As measured, unstrained SiO2 (P42/mnm) has an optical gap of 8.75 eV (single crystal, 290 K, optical absorption threshold). PBE0@PBE predicts that silica (space group No. 46) (+1.5% biaxial strain in the (001) plane, other dimensions held) has a calculated smallest direct gap of 8.399 eV.
SevenNet-0 (machine-learned potential) gives FeOsBi₂I₂ (space group No. 10) (remark: without LO-TO splitting) a highest zone-center phonon of 159 cm⁻¹.
DFT-PBEsol gives In₃PAs₂ (space group No. 44) a bulk modulus of 59 GPa.
Experiment gives Pb2Bi2Te5 (P-3m1) a formation enthalpy of -225 kJ/mol. r2SCAN+rVV10 gives Pb₂Bi₂Te₅ (space group No. 8) (remark: doubtful: it includes the strain energy of another functional's geometry) a formation energy of -0.3 eV per atom.
BLYP gives SrZrN₂ (space group No. 166) (-1.6% biaxial strain in the (0001) plane) a volume of 15 Å³ per atom.
MACE-MPA-0 (machine-learned potential) gives ZnCd₃O₄ (space group No. 221) a volume of 13 Å³ per atom.
DFT-PBEsol predicts that IrCo₇ (space group No. 187) (+3% biaxial strain in the (0001) plane) (remark: doubtful) has a longest distance from Ir to its first shell of neighbours of 2.606 Å.
When Au (Fm-3m) is measured, the bulk modulus is 167 GPa (fcc, 298 K). DFT-r2SCAN predicts that face-centered cubic gold has a bulk modulus of 155 GPa.
Experiment gives unstrained Cu3Se2 (P-421m) a volume of 17.54 Å³/atom (diffraction). PET-OMat-S (machine-learned potential) gives umangite (Cu₃Se₂) (+2.25% biaxial strain in the (001) plane) a volume of 18 Å³ per atom.
DFT-r2SCAN gives L12 trinickel silicide a mean Fermi velocity of 1.708 10⁵ m/s.
DFT (LDA) gives Pt₃LiPd (space group No. 10) (remark: doubtful: it includes the strain energy of another functional's geometry) a formation energy of -0.3 eV per atom.
LDA+U predicts that WNb₂VO₈ (space group No. 6) has a density of states within about 0.4 eV of the Fermi level of 0.374 states/eV per atom, a spin polarisation near the Fermi level of 8.01 % and a largest spin moment on one atom of 1.736 μB.
PET-OMAD-S (machine-learned potential) gives Ti₃MoN₂ (space group No. 44) a volume of 12 Å³ per atom.
PET-OMat-S (machine-learned potential) predicts that CrMoN₂ (space group No. 164) has a bulk modulus of 269 GPa.
DFT-PBE predicts that Pt₂CoNiSi₄ (space group No. 6) (at 12 GPa) has a density of states within about 0.2 eV of the Fermi level of 0.258 states/eV per atom.
DFT (LDA) gives Sn₄S₇Se (space group No. 8) (-2% uniaxial strain along [001]) a hole mass (harmonic mean over directions) of 0.582 m_e, an energy relative to the unstrained cell of 3.390 meV/atom and a uniaxial stress, positive in tension of -2.491 GPa.
DFT-r2SCAN gives NbSiC₂ (space group No. 6) a volume of 12 Å³ per atom.
HSE06@PBE predicts that MgZnAl4O8 (space group F-43m) (at 20 GPa) has a calculated smallest direct gap of 6.987 eV.
DFT-PBEsol gives Ni₆BC₂ (space group No. 189) a formation energy of 0.1 eV per atom.
PET-OMat-S (machine-learned potential) gives PdCuAl₄ (space group No. 123) a volume of 17 Å³ per atom.
MACE-MPA-0 (machine-learned potential) predicts that HfNbO4 (space group Cmmm) has a formation energy of -3.1 eV per atom.
SevenNet-0 (machine-learned potential) predicts that Y₂HfGeO₇ (space group No. 8) (-0.8% uniaxial strain along [010]) has an energy relative to the unstrained cell of 0.185 meV/atom and a uniaxial stress, positive in tension of -0.476 GPa.
DFT (LDA) gives SiGe (space group No. 25) (+2.4% biaxial strain in the (001) plane) a calculated smallest direct gap of 0.288 eV.
DFT-PBEsol gives H2MnFeO4 (space group Pmc21) (-1% uniaxial strain along [010]) a magnetic moment of 0.1 μB per atom.